- InSbSeTe2, freestanding sheet, in the unit cell of BiSbSeTe2: hybrid DFT (HSE06) computed minimum direct band gap 1.206 eV
- ScGa4AlN6 [P3m1]: PET-OMAD-S (machine-learned potential) enthalpy of formation -0.9 eV/atom
- InVSe4 [P21/c], under uniaxial strain of -1% in the [010] direction: DFT-PBEsol magnetization M 0.2 μB per atom
- beta-Ge3N4 [P63/m], +1.6% strain along [0001], no Poisson relaxation: DFT (LDA) computed minimum direct band gap 1.702 eV
- CsKPtF6 [F-43m]: GW (G0W0 from PBEsol) computed minimum direct band gap 6.876 eV
- Cu4SnSiO8 [P2/m], biaxial ε∥ = +3%, (001) plane: DFT-PBE (remark: doubtful: the average over energy may be far from the value at the Fermi level itself, and can even change the other way) average DOS within approximately ±0.4 eV of the Fermi level 0.573 states/eV per atom
- CuZr [Cmcm]: DFT-PBE enthalpy of formation -0.1 eV/atom
- NiAs-type MoN, biaxial ε∥ = -0.5%, (0001) plane: DFT-PBEsol (0001) out-of-plane strain 0.305 %
- ZrVTe8 [P422]: DFT-PBEsol average DOS within approximately ±0.2 eV of the Fermi level 0.381 states/eV per atom, near-EF spin polarization 17.03 %, highest spin moment of any atom 0.626 μB
- CdZn2Te3 [P3m1], under uniaxial strain of -2% in the [1-100] direction: HSE06@PBE computed minimum direct band gap 1.411 eV
- In5GaAl2N8 [Cm]: DFT (r2SCAN) a 22.66 angstrom, lattice parameter b 3.372 angstrom, unit-cell parameter c 5.904 angstrom, density ρ 6.162 g/cc, average nearest-neighbor distance 2.000 angstrom, β angle of the conventional unit cell 104.6 degrees
- Cs2TlLaCl6 [Fm-3m]: RPBE (remark: without LO-TO splitting) maximum zone-center phonon frequency (no LO-TO splitting) 264 cm^-1
- Sc3InN4 [C2/m], C2/m ordered phase, 46% dissimilar pairs: DFT-PBE average volume per atom 12 Å³ per atom
- MgZnO2 [C2/m], +1.5% biaxial strain in the (001) plane: rigid-ion Morse (force field) E_strain 4.356 meV per atom, average in-plane stress (tensile positive) 4.838 GPa
- RhTe [P63/mmc]: DFT-PBEsol average volume per atom 19 Å³ per atom; vs expt.: volume = 19.51 Å³/atom (diffraction)
- paraelectric LiNbO3 [R-3c], at 4 GPa: SevenNet-0+D3(BJ) (machine-learned potential) average volume per atom 11 Å³ per atom; vs expt.: LiNbO3 (R-3c) at ambient pressure: volume = 10.29 Å³/atom (diffraction)
- SnMoS4 [P-6m2]: PBE+D3(BJ) average volume per atom 19 Å³ per atom
- Mo4SSe7 [Pm], +3% biaxial strain in the (001) plane: PBE0 computed electronic band gap 1.5 eV
- NaI [Fm-3m], biaxial ε∥ = +0.5%, (111) plane: AM05 computed minimum direct band gap 3.609 eV; vs expt.: unstrained NaI (rock salt, Fm-3m): band gap = 5.9 eV (mostly low-temperature values)
- CdSnS2 [P4mm]: rev-vdW-DF2 average volume per atom 24 Å³ per atom
- ZrPtS4, freestanding sheet, +2% in-plane uniaxial strain perpendicular to the shortest lattice vector: DFT (LDA) valence band maximum below the vacuum level 6.2 eV
- In3SbTe6, sheet, on the lattice of Bi3SbTe6: DFT-PBEsol (remark: doubtful) valence band maximum below the vacuum level 5.3 eV
- Cu2SnP2Cl2 [Fmm2]: PBE+D3(BJ) average volume per atom 21 Å³ per atom
- Zr2CAl MAX phase [P63/mmc]: DFT-PBE average DOS within approximately ±0.2 eV of the Fermi level 0.327 states/eV per atom
- rutile CoF2, in the unit cell of MnF2: PBE+U lowest optical phonon frequency at Γ (imaginary shown as negative) 82.98 cm^-1
- In2Al2S5O [C2], under uniaxial strain of +1% in the [100] direction: HSE06@PBE computed electronic band gap 1.7 eV
- InGaAlN3 [P3m1]: AM05 directionally averaged hole effective mass (harmonic mean) 0.517 m_0
- GaAl4P4As [R3m], P = 6 GPa: DFT (LDA) average volume per atom 19 Å³ per atom
- GeSiC2 [P-6m2], +1.5% biaxial strain parallel to (0001), zero out-of-plane strain: DFT (LDA) E_strain 13.32 meV per atom, average in-plane stress (tensile positive) 9.670 GPa
- wurtzite ZnO: GW (G0W0 from LDA) computed electronic band gap 2.3 eV; vs expt.: band gap = 3.2 eV (300 K)
- HfZrCl8 [P-1], -3.6% biaxial strain parallel to (100), zero out-of-plane strain: HSE06@PBE computed minimum direct band gap 5.093 eV
- MgRu6As2P2 [Amm2]: DFT (r2SCAN) computed electronic band gap 0.0 eV